Crystal  Space group  Functional  Remark  Result  measured
monoclinic K2AgIn3Se6  C2/c  HSE06  -  ΔEf -0.9 eV per atom  -
orthorhombic yttrium trifluoride  Pnma  BLYP  -  length of lattice vector a 6.207 angstrom; b 6.979 angstrom; lattice constant c 4.956 angstrom  a = 6.353, b = 6.85, c = 4.393 Å (diffraction, on the paper's own axes)
corundum-type Ti2O3  R-3c  vdW-DF3-opt2  -  spin moment of titanium 0.00 μ_B  -
CuAu-type NbIr  -  vdW-DF2  -  V/N 17 Å³ per atom  volume 15.66 Å³/atom (diffraction)
tetragonal europium diselenide (EuSe2)  I4/mcm  r2SCAN+D4  -  spin moment of europium 6.80 μ_B  -
perovskite RbMnF3  Pm-3m  HSE06  of the electrons alone, at long wavelengths  refractive index (RI) 1.50; linear birefringence 0.000  refractive index 1.478 (at 589 nm)
rhombohedral PtTe  R-3m  PBE+D3  -  ΔEf -0.3 eV per atom  -
tetragonal dilithium tetraborate (Li2B4O7)  I4_1cd  MS2  -  bulk elastic modulus 42 GPa  -
zincblende mercuric telluride  -  rVV10  -  modulus of elasticity in shear (isotropic) 10.8 GPa; aggregate Young's modulus 29.4 GPa; orientation-averaged Poisson's ratio 0.363; second-order elastic constant C11 43.3 GPa; second-order elastic constant C12 31.9 GPa; second-order elastic constant C13 31.9 GPa  shear modulus 14.7 GPa, Young's modulus 39.4 GPa (290 K, Hill average from single-crystal stiffnesses), Poisson's ratio 0.35 (290 K, Hill average from single-crystal stiffnesses), C11 53.86 GPa (single crystal, 290 K, ultrasonic), C12 36.76 GPa (single crystal, 290 K, ultrasonic)
rhombohedral cadmium(II) chloride (CdCl2)  R-3m  RPBE  it relaxed far from the starting structure  V/N 33 Å³ per atom  volume 24.94 Å³/atom (diffraction)
pyrochlore lanthanum hafnium oxide  Fd-3m  vdW-DF-cx  -  V/N 14 Å³ per atom  -
scheelite-type calcium molybdenum oxide  -  r2SCAN+rVV10  -  highest Γ phonon frequency (with NAC) 920 cm⁻¹  -